Simulation summary

1. Ta2O5 (space group C2/m), N substituting for O (site 1 of 3), 5% N: r2SCAN meta-GGA calculated widest gap near the Fermi level 1.687 eV, calculated gap between filled and empty levels 0.991 eV; vs experiment: undoped Ta2O5 (Amm2): band gap = 4.0 eV (powder, diffuse reflectance)
2. Sc6InN7 (space group C2/m, monoclinic), neutral V_N defect (site 4 of 4), 42-atom cell, chemical potentials of the pure elements: r2SCAN meta-GGA defect formation energy 4.1 eV
3. ordered InSe0.5S0.5 (space group R3m, rhombohedral), free-standing 2D crystal, number of layers: 4: r2SCAN+D4 (remark: doubtful) ionization energy 6.1 eV
4. diamond-cubic germanium (space group Fd-3m, cubic): DFT (PBE) volume 24 Å³/atom; vs experiment: volume = 22.64 Å³/atom (298 K, diffraction)
5. L12 HfAl3 (space group Pm-3m), (111) surface, 7.0 Å film: DFT (PBEsol) surface energy 1.3 J/m2
6. Ta5Nb(100) (space group P2/m, monoclinic), 5.7 Å thin film: DFT (PBEsol) (remark: doubtful) density of states at the Fermi level 1.178 states/eV per atom
7. ZrCuSiAs (space group P4/nmm), Ge substituting for Si, under +2% of biaxial strain in the (001) plane (on the ordered crystal's own axes), 12.5% Ge: DFT (PBEsol) lattice constant a 3.712 Å, lattice constant c 9.338 Å, mean distance from the doped site to its 8 nearest neighbours 2.743 Å, change in volume per atom 0.042 %
8. Ge2Sb2Se2S3 (space group Cm): DFT (PBE) density 4.603 g/cm³, mean distance to the nearest neighbour 2.557 Å, lattice constant a 12.89 Å, lattice constant b 5.559 Å, lattice constant c 9.088 Å, β of the conventional cell 134.6 °